First-principles data

## Sn2SrBa2O7 (I4/mmm, tetragonal)
r²SCAN results
volume: 15 Å^3/atom

## Sc7C5 (C2/m, monoclinic)
r²SCAN results
volume: 14 Å^3/atom

## VMnO4 (Imma, orthorhombic)
HSE results
volume: 11 Å^3/atom

## orthorhombic antiperovskite Sr3SiO
r²SCAN results
volume: 26 Å^3/atom
lab value: volume = 25.54 Å³/atom (diffraction)

## orthorhombic MgGeN2 (Pna21)
GGA-PBEsol results
volume: 12 Å^3/atom

## Al2Zn2Ti3 (Cmmm, orthorhombic)
r²SCAN results
volume: 16 Å^3/atom

## BaCN2 (R-3c)
r²SCAN results
volume: 20 Å^3/atom

## V3TiO9 (C2/m, monoclinic)
r²SCAN+U results
volume: 12 Å^3/atom

## NaK2Cl3 (P-3m1, trigonal)
HSE results
volume: 29 Å^3/atom

## Th2Ga4Al3 (Cmce)
r²SCAN results
volume: 20 Å^3/atom

## In2AgDy (I4/mmm, tetragonal)
r²SCAN results
volume: 23 Å^3/atom

## ZnCa2O3 (Cmc2_1, orthorhombic)
r²SCAN results
volume: 15 Å^3/atom

## W3BaO10 (P2_1/c, monoclinic)
r²SCANh results
volume: 14 Å^3/atom

## Sc2LaS4 (Cmcm, orthorhombic)
r²SCAN results
volume: 21 Å^3/atom

## InScS3 (Cmc2_1, orthorhombic)
HSE results
volume: 25 Å^3/atom

## CuPtPd2 (Cmmm, orthorhombic)
r²SCAN results
volume: 14 Å^3/atom